Simulation summary

| Compound | Symmetry | Case | Theory | Remark | Result | experiment |
|---|---|---|---|---|---|---|
| Pd12Sn3Bi | P4/mmm | neutral Sn-on-Pd antisite (site 4 of 5), 32-atom cell | PBEsol | - | density of states N(E) averaged over approximately E_F ± 0.4 eV 0.463 states/eV per atom | - |
| rhombohedral KAcSeTe(11-20) surface | R3m | 7.0 Å film | r2SCAN | - | EA 2.33 eV | - |
| CaLa2Ag6 | P6/mmm | (10-10) surface, 21.4 Å film | HSE06 | doubtful: it includes the strain energy of another functional's geometry | surface energy γ 0.87 J/m^2 | - |
| monoclinic MgBi2O4(0 1 0) surface | C2/m | 5.0 Å film | PBEsol+D3(BJ) | doubtful: it includes the strain energy of another functional's geometry | surface energy γ 1.59 J/m^2 | - |
| monoclinic Y5In3 | C2/c | - | r2SCAN | - | lattice parameter a 13.66 Å; unit cell dimension b 12.24 Å; unit cell dimension c 6.069 Å | - |
| TiGeO4 | C2/m | (110) surface, 7.0 Å film | HSE06 | - | ionization potential (IP) 8.78 eV | - |
| L12 Fe3Ge | - | - | r2SCAN | - | density of states N(E) averaged over approximately E_F ± 0.4 eV 0.459 states/eV per atom; spin polarisation near the Fermi level -3.85 %; largest local spin magnetic moment μ_spin 2.745 μ_B | ordered moment 2.2 μB (for Fe, magnetization and Mossbauer spectroscopy) |
| α-ZrI2 | - | ultrathin sheet, 1 layer | HSE06+D3 | - | EA 3.60 eV | - |